DFT results

L12 Ni3Fe (Pm-3m), Pd substituting for Fe, 1 in 8 by r2SCAN meta-GGA -> density of states within about 0.4 eV of the Fermi level 0.645 states/eV per atom, spin polarisation near the Fermi level -60.62 %, net spin moment of the cell 39.23 μB, largest spin moment on one atom 3.222 μB
SrY2O4 (Cmcm) by DFT-LDA -> volume 14 Å³ per atom; vs measured: SrY2O4 (Pnma): volume 14.58 Å³/atom (diffraction)